First-principles data

According to GGA-PBEsol, the (100) surface of orthorhombic LaScO3 (Pnma) (5.8 Å film) has an ionization potential of 5.4 eV. According to GGA-PBEsol, a neutral Va(Si) center (next to 3 Ge and 1 Si) in GeSi3 (#160) (+1% biaxial strain in the (0001) plane (cubic {111}), 52-atom supercell) (remark: doubtful) has a net spin moment of the cell of 0.234 μB and a largest spin moment on one atom of 0.016 μB. According to r²SCAN, a neutral Va(O) center (site 2 of 12) in Li4Nb3Mn3Te2O16 (#8) (28-atom supercell, referenced to the pure elements) (remark: not the ground state) has a defect formation energy of 3.8 eV. At the BLYP level, Bi3SbS2Te4 (Cm) (remark: doubtful: it includes the strain energy of another functional's geometry) shows an energy of formation of -0.1 eV per atom. When Fe3Pt (Pm-3m) is measured, the ordered moment is 2.7 μB (for Fe). According to GGA-PBE, L12 Fe3Pt has a density of states within about 0.2 eV of the Fermi level of 1.047 states/eV per atom, a spin polarisation near the Fermi level of -55.90 % and a largest spin moment on one atom of 2.678 μB. According to GGA-PBEsol, the (11-20) surface of delafossite PdCoO2 (R-3m) (8.4 Å film) has a surface energy of 1.7 J/m². At the MACE-MPA-0 (machine-learned potential) level, a two-dimensional structure of Zr4Se4TeS3 shows an energy of formation of -1.4 eV per atom. According to r²SCAN, SnGeC2Si8 (#8) has a density of states within about 0.4 eV of the Fermi level of 0.137 states/eV per atom and a highest zone-centre vibration of the computed cell of 679.6 cm⁻¹. According to PBE+D3(BJ), Sn3S2Se4 (#12) has a calculated band gap of 0.6 eV. At the GGA-PBEsol level, the (11-20) face of ScAlO3 (#161) (film 7.6 angstroms in thickness) shows a surface energy of 1.6 J/m². At the r2SCAN+rVV10 level, a two-dimensional structure of PtS2 (#164) (3-layer-thick film) shows an electron affinity of 4.9 eV. According to revTPSS, a neutral Va(B) center in AlB2-type MnB2 (B-rich limit, 24-atom supercell) (remark: doubtful: it includes the strain energy of another functional's geometry) has a defect formation energy of 1.0 eV. At the PBE+D3(BJ) level, a two-dimensional structure of TaSnS4 (#10) (1 ML) shows an energy of formation of -0.7 eV per atom. According to GGA-PBEsol, a neutral C(i) center in Co2PtNi (#47) (32-atom simulation cell) has a largest shift of a host atom of 0.158 Å. At the r²SCAN level, In2GaAs2Sb (#164) (at a (0001) biaxial strain of -0.8%, indices referred to the ordered structure's axes) shows a density of states within about 0.4 eV of the Fermi level of 0.443 states/eV per atom. In the lab, bulk HfO2 (monoclinic, P21/c) shows a band gap of 5.7 eV. According to LDA, the (001) face of monoclinic HfO2 (#14) (film 10.3 angstroms in thickness) has a calculated band gap of 3.7 eV. At the r²SCAN level, Sr2AlTaO6 (#123) shows a lattice constant a of 3.932 Å, a lattice constant c of 7.812 Å, a density of 6.588 g/cm³, a mean distance to the nearest neighbour of 2.084 Å and a mean distance from Ta to its 6 nearest neighbours of 1.965 Å. At the rSCAN level, a P(Te) center (next to 4 Cd) in Cd3HgSTe3 (#156) (doped with 16.7% phosphorus) shows a calculated gap between filled and empty levels of 0.000 eV. According to GGA-PBEsol, a Te(As) center in MgCuAs (#129) (sublattice concentration 1/8) has a lattice constant a of 3.995 Å, a lattice constant c of 6.334 Å, a mean distance from the doped site to its 9 nearest neighbours of 2.861 Å and a change in volume per atom of 3.571 %. At the GGA-PBE level, the (11-20) face of CdZnTe2 (#160) (film 6.8 angstroms in thickness) shows a surface energy of 0.2 J/m². According to SevenNet-l3i5 (machine-learned potential), the (010) face of TiWAl4 (#38) (film 5.7 angstroms in thickness) has a surface energy of 2.0 J/m². According to revPBE, Ga6P3SbAs2 (#5) has a mean electron mass of 0.05 electron masses. At the r²SCAN level, Sn3PbSi4C5Ge3 (#6) shows a density of 5.706 g/cm³, a mean distance to the nearest neighbour of 2.079 Å, a lattice constant a of 6.460 Å, a lattice constant b of 3.505 Å, a lattice constant c of 12.26 Å and a β of the conventional cell of 90.36 °. According to GGA-PBE, Li2AuNiO4 (I-4m2) has a density of states within about 0.2 eV of the Fermi level of 0.286 states/eV per atom. According to GGA-PBEsol, a Bi(Ge) center (site 3 of 3) in SnSi6Ge7 (#146) (sublattice concentration 1/21) has a lattice constant a of 10.56 Å, a lattice constant c of 9.762 Å, a mean distance from the doped site to its 4 nearest neighbours of 2.714 Å and a change in volume per atom of 1.483 %. According to LDA, the (11-20) face of NaLuS2 (#166) (film 3.8 angstroms in thickness) has a calculated smallest direct gap of 2.941 eV. According to GGA-PBEsol, the (11-20) face of TiTaC (#156) (film 10.7 angstroms in thickness) has a surface energy of 3.3 J/m². According to GGA-PBE, MgZnSi2O6 (R3) has a bulk modulus of 197 GPa. According to GGA-PBE, VOTe (#65) has a volume of 17 Å³ per atom. At the MACE-MPA-0 (machine-learned potential) level, the (110) surface of fluorite-type PtAl2 (Fm-3m) (8.3 Å film) shows a surface energy of 1.1 J/m². According to GFN1-xTB (tight binding), a P(Se) center in a sheet of NbSe2 (doped with 4.17% phosphorus, biaxially strained in-plane by +0.5%) has a density of states within about 0.4 eV of the Fermi level of 0.954 states/eV per atom. At the BLYP level, the (11-20) face of Cd2HgS2Se (#156) (film 6.4 angstroms in thickness) (remark: doubtful: it includes the strain energy of another functional's geometry) shows a surface energy of 0.3 J/m².